Simulation summary

At the PBEsol level, Fe<sub>3</sub>Co<sub>4</sub>Si (I4/mmm, no. 139) (remark: without LO-TO splitting) shows a maximum zone-center phonon frequency (no LO-TO splitting) of 352 cm⁻¹.
At the SevenNet-l3i5 (machine-learned potential) level, TaPd7 (C2/m) (remark: without LO-TO splitting) shows a maximum zone-center phonon frequency (no LO-TO splitting) of 187 cm⁻¹.
According to CHGNet 0.3.0 (machine-learned potential), rutile MgF2 (P42/mnm) (-3% biaxial strain in the (001) plane, other dimensions held) (remark: without LO-TO splitting) has a maximum zone-center phonon frequency (no LO-TO splitting) of 532 cm⁻¹. Experimentally, unstrained MgF2 (P42/mnm) has a highest zone-centre phonon of 515 cm⁻¹ (polarized Raman scattering at room temperature).
According to rVV10, C7H3F2As (P21/m) (remark: without LO-TO splitting) has a maximum zone-center phonon frequency (no LO-TO splitting) of 3161 cm⁻¹.
According to SevenNet-l3i5 (machine-learned potential), Sr<sub>2</sub>AsCl (R-3m, no. 166) (remark: without LO-TO splitting) has a maximum zone-center phonon frequency (no LO-TO splitting) of 160 cm⁻¹.
At the MACE-MPA-0 (machine-learned potential) level, Rb2K2MgBi2 (R-3m) (remark: without LO-TO splitting) shows a maximum zone-center phonon frequency (no LO-TO splitting) of 334 cm⁻¹.
At the PBEsol level, Hf4GaGeSi2 (P-6m2) (remark: without LO-TO splitting) shows a maximum zone-center phonon frequency (no LO-TO splitting) of 385 cm⁻¹.
At the SevenNet-l3i5 (machine-learned potential) level, Mg<sub>2</sub>AgO<sub>6</sub>Br (R3, no. 146) (remark: without LO-TO splitting) shows a maximum zone-center phonon frequency (no LO-TO splitting) of 545 cm⁻¹.
At the PET-MAD-S 1.6 (machine-learned potential) level, In<sub>4</sub>Al<sub>2</sub>Sb<sub>3</sub>As<sub>3</sub> (P-4m2, no. 115) (remark: without LO-TO splitting) shows a maximum zone-center phonon frequency (no LO-TO splitting) of 336 cm⁻¹.
According to r²SCAN+D3(BJ), CS<sub>2</sub> (Cmce, no. 64) (under 4 GPa pressure) (remark: without LO-TO splitting) has a maximum zone-center phonon frequency (no LO-TO splitting) of 1579 cm⁻¹. Measurements on CS2 (Cmce) at ambient pressure find a highest zone-centre phonon of 1530 cm⁻¹ (ATR infrared).
At the MACE-MPA-0 (machine-learned potential) level, ScAu4As2 (P42/mnm) (remark: without LO-TO splitting) shows a maximum zone-center phonon frequency (no LO-TO splitting) of 174 cm⁻¹.
At the SevenNet-l3i5+D3(BJ) (machine-learned potential) level, ordered KGeBr<sub>2</sub>I<sub>0.5</sub>Cl<sub>0.5</sub> (Pm, no. 6) (remark: without LO-TO splitting) shows a maximum zone-center phonon frequency (no LO-TO splitting) of 269 cm⁻¹.